Simulation summary

PBEsol run on CoGe2, (100) film, about 7 Å thick, with Ir for the outermost Co finished: calculated Eg = 0.00 eV
PBEsol+U run on PrRh2Si2 (I4/mmm), (100) surface, 6.1 Å film finished: net magnetic moment μ = 0.43 μ_B/atom
HSE06 run on ScHfRuCo (P4mm) finished: calculated Eg = 0.00 eV
HSE06 run on Ti2C (Fd-3m), La substituting for Ti, 1 in 32 (remark: doubtful: it includes the strain energy of another functional's geometry) finished: energy of substitution = 3.35 eV
r2SCAN run on (112̄0) Cs₄ZnAs₂ surface (R3̄m), 6.2 Å slab finished: E_vac − E_CBM = 0.85 eV
rMS-RPBEl run on HfTaSi2C4 (P3m1) (remark: doubtful: it includes the strain energy of another functional's geometry) finished: formation energy = -0.03 eV/atom
TM run on (010) Ca₆PdAu₅ surface (Cmmm), 15.1 Å slab finished: electron work function = 2.95 eV
MACE-MPA-0 (machine-learned potential) run on α-tellurium dioxide (P4₁2₁2) finished: volume = 16.1 Å³/atom [measured: volume 14.66 Å³/atom (diffraction)]